When sulfur at the oxygen position in 2H delafossite AgAlO2 (substitution level 1/16) is calculated with SCAN0, the computed largest energy gap near the Fermi level is 3.690 eV and the computed energy gap between occupied and unoccupied states is 3.690 eV. Experiment gives undoped AgAlO2 (β, cristobalite type) a band gap of 2.83 eV. We ran mBJ on iridium at the platinum position in pyrite-type PtN2 (substitution level 1/8) and found that its computed largest energy gap near the Fermi level is 1.175 eV and its computed energy gap between occupied and unoccupied states is 0.000 eV. We ran HSE06 on rhenium at the indium position in zinc-blende InP (F-43m, cubic) (substitution level 1/16) and found that its computed largest energy gap near the Fermi level is 1.103 eV and its computed energy gap between occupied and unoccupied states is 1.103 eV. Measurements on undoped InP (zincblende, F-43m) find a band gap of 1.42 eV. When bromine at the sulfur position (3-fold site) in Ag2Cr2SiS6 (C2/m, monoclinic) (substitution level 1/18) is calculated with HSE06 (remark: not the ground state), the computed largest energy gap near the Fermi level is 1.568 eV, the computed energy gap between occupied and unoccupied states is 0.000 eV, the net magnetic moment of the simulation cell (spin only) is 17 μ_B and the largest local magnetic moment (spin contribution) is 2.964 μ_B. We ran HSE06 on neutral neon at an interstitial site in Na2TlNbO4 (I-42m, tetragonal) (simulation box of 32 atoms) and found that its computed largest energy gap near the Fermi level is 4.446 eV and its computed energy gap between occupied and unoccupied states is 4.446 eV. We ran r2SCAN on Na substituting for Ag in AgAlS2 (P3m1) (1 in 9) and found that its computed largest energy gap near the Fermi level is 2.300 eV and its computed energy gap between occupied and unoccupied states is 2.300 eV. Measurements on undoped AgAlS2 (I-42d) find a band gap of 3.19 eV (single crystal, 300 K, thermoreflectance). We ran DD-r2SCANH on a neutral Cr interstitial in W2CrS4Se2 (P3m1) (36-atom cell) (remark: doubtful: the moment doesn't fit the electron count, so bands are partly filled on this k-mesh) and found that its computed largest energy gap near the Fermi level is 0.269 eV, its computed energy gap between occupied and unoccupied states is 0.000 eV, its net magnetic moment of the simulation cell (spin only) is 5.5 μ_B and its largest local magnetic moment (spin contribution) is 4.132 μ_B. We ran HSE06 on sulfur at the selenium position (4-fold site) in RbAgSe3 (C2/c, monoclinic) (substitution level 1/18) and found that its computed largest energy gap near the Fermi level is 1.339 eV and its computed energy gap between occupied and unoccupied states is 1.339 eV. We ran HISS on ZnSnAsSb (Cc) and found that its computed largest energy gap near the Fermi level is 0.859 eV and its computed energy gap between occupied and unoccupied states is 0.859 eV. We ran PBEsol on hafnium at the copper position in CuPN2 (I-42d, tetragonal) (substitution level 1/10) (remark: doubtful: the moment doesn't fit the electron count, so bands are partly filled on this k-mesh) and found that its computed largest energy gap near the Fermi level is 1.299 eV and its computed energy gap between occupied and unoccupied states is 0.000 eV. When tellurium at the selenium position (6-fold site) in ScAgSe2 (R3m, rhombohedral) (substitution level 1/14) is calculated with r2SCAN, the computed largest energy gap near the Fermi level is 1.136 eV and the computed energy gap between occupied and unoccupied states is 1.136 eV. When Rb2CaMgBi2 (P-4m2, tetragonal) is calculated with PBEsol, the computed largest energy gap near the Fermi level is 0.595 eV and the computed energy gap between occupied and unoccupied states is 0.595 eV. We ran HSE06 on a neutral missing sulfur atom (next to 1 Cd, 1 Mg and 2 Zn) in MgCdZn4S6 (R3, rhombohedral) (simulation box of 48 atoms) and found that its computed largest energy gap near the Fermi level is 3.051 eV and its computed energy gap between occupied and unoccupied states is 3.051 eV. We ran rVV10 on a neutral missing bromine atom (next to 1 Cd and 2 Sn) in Cd2SnBr6 (C2/m, monoclinic) (simulation box of 36 atoms) and found that its computed largest energy gap near the Fermi level is 1.286 eV and its computed energy gap between occupied and unoccupied states is 0.175 eV. We ran HSE06 on a neutral missing aluminum atom (site 1 of 3) in InGa3Al4As8 (C2, monoclinic) (simulation box of 32 atoms) and found that its computed largest energy gap near the Fermi level is 0.964 eV and its computed energy gap between occupied and unoccupied states is 0.000 eV. When a neutral C-on-N antisite in PtNiC6N6 (Fm-3m) (28-atom cell) is calculated with HSE06 (remark: doubtful), the computed largest energy gap near the Fermi level is 1.817 eV. When a neutral missing tellurium atom (next to 2 Cd and 2 Pb) in PbCd5S3Te3 (Cm, monoclinic) (simulation box of 36 atoms) is calculated with DD-PBE0+SOC, the computed largest energy gap near the Fermi level is 1.175 eV and the computed energy gap between occupied and unoccupied states is 1.175 eV. When manganese at the cadmium position in hexagonal CdTe (substitution level 1/18) is calculated with RS-DDH, the computed largest energy gap near the Fermi level is 1.615 eV, the computed energy gap between occupied and unoccupied states is 1.615 eV, the net magnetic moment of the simulation cell (spin only) is 5 μ_B and the largest local magnetic moment (spin contribution) is 4.439 μ_B. In the lab, CdTe (wurtzite, P63mc) shows a band gap of 1.53 eV (nanostructure, micro-photoluminescence). When lead at the aluminum position in rhombohedral LaAlO3 (R-3c, rhombohedral) (x_Pb = 25%) is calculated with HSE06, the computed largest energy gap near the Fermi level is 2.061 eV, the computed energy gap between occupied and unoccupied states is 0.755 eV, the net magnetic moment of the simulation cell (spin only) is 1 μ_B and the largest local magnetic moment (spin contribution) is 0.232 μ_B. In experiments on undoped LaAlO3 (perovskite, R-3c), the band gap is 5.6 eV. We ran HSE06 on chlorine at the sulfur position in K2Cd2STe2 (C2/m, monoclinic) (substitution level 1/4) and found that its computed largest energy gap near the Fermi level is 2.223 eV and its computed energy gap between occupied and unoccupied states is 0.000 eV. When a neutral Te vacancy (site 1 of 2) in La5GaTe8 (I-4) (28-atom cell) is calculated with HSE06, the computed largest energy gap near the Fermi level is 1.186 eV and the computed energy gap between occupied and unoccupied states is 0.000 eV. We ran EV93 on sulfur at the nitrogen position (site 5 of 6) in ScIn4GaN6 (Cm, monoclinic) (substitution level 1/18) and found that its computed largest energy gap near the Fermi level is 0.902 eV and its computed energy gap between occupied and unoccupied states is 0.000 eV. When nitrogen at the selenium position (site 2 of 4) in BiSb3Se4Te2 (Cm, monoclinic) (substitution level 1/12) is calculated with TASK, the computed largest energy gap near the Fermi level is 0.959 eV and the computed energy gap between occupied and unoccupied states is 0.000 eV. We ran r2SCAN on BaGa2Se4 (Cccm, orthorhombic) and found that its computed largest energy gap near the Fermi level is 2.279 eV and its computed energy gap between occupied and unoccupied states is 2.279 eV.